| Formula | Symmetry | Case | Functional | Result | measured |
|---|---|---|---|---|---|
| W2Re2S7Te | Pm | - | r²SCAN+rVV10 | electronic DOS in a window of about ±0.4 eV centered on the Fermi energy 0.447 states/eV per atom | - |
| Ga₄Al₄AsPSb₆ | Cm, monoclinic | - | WC | electronic DOS in a window of about ±0.4 eV centered on the Fermi energy 0.060 states/eV per atom | - |
| UAu2Si2 | I4/mmm | - | HSE | electronic DOS in a window of about ±0.4 eV centered on the Fermi energy 0.246 states/eV per atom; largest atomic spin magnetic moment 2.644 μB | ordered moment = 0.9 μB (for U, give or take 0.1, in an up-up-down pattern of equal moments, at 2 K, by neutron diffraction and magnetisation, on a single crystal) |
| Zr₃Ta₅Si₈ | Pm, monoclinic | - | SCAN | electronic DOS in a window of about ±0.4 eV centered on the Fermi energy 0.447 states/eV per atom | - |
| Ir2Bi5O12 | C2/m | +2.25% shear strain between [001] and [010] | vdW-DF3-opt2 | electronic DOS in a window of about ±0.4 eV centered on the Fermi energy 0.327 states/eV per atom | - |
| W₄Ta₃Mo₉ | Pm3̄m, cubic | (110) biaxial strain, ε = +2.4% | r²SCAN-L | electronic DOS in a window of about ±0.4 eV centered on the Fermi energy 0.480 states/eV per atom | - |
| Ba₃SrTa₄Ir₄ | I4mm, tetragonal | - | vdW-DF-cx | electronic DOS in a window of about ±0.4 eV centered on the Fermi energy 0.847 states/eV per atom | - |
| VCo2Ga | Pm-3m | - | BEEF-vdW | electronic DOS in a window of about ±0.4 eV centered on the Fermi energy 0.825 states/eV per atom; spin polarisation of the electronic states near the Fermi level 46.11 %; largest atomic spin magnetic moment 0.846 μB | - |
| FeRh₂In | P4/mmm, tetragonal | ↑↑ spin arrangement | AM05 | electronic DOS in a window of about ±0.4 eV centered on the Fermi energy 0.877 states/eV per atom; spin polarisation of the electronic states near the Fermi level -63.64 %; largest atomic spin magnetic moment 3.259 μB | - |
| MgScCuZn | P4₂/mmc, tetragonal | - | r²SCAN | electronic DOS in a window of about ±0.4 eV centered on the Fermi energy 0.624 states/eV per atom | - |
| Y₉ZnGa₂ | Cmmm, orthorhombic | - | HSE | electronic DOS in a window of about ±0.4 eV centered on the Fermi energy 0.887 states/eV per atom | - |
| MnCo₃Ga₂ | P3̄m1, trigonal | at a pressure of 1.5 GPa | r²SCAN | electronic DOS in a window of about ±0.4 eV centered on the Fermi energy 0.601 states/eV per atom; spin polarisation of the electronic states near the Fermi level 19.59 %; largest atomic spin magnetic moment 3.236 μB | - |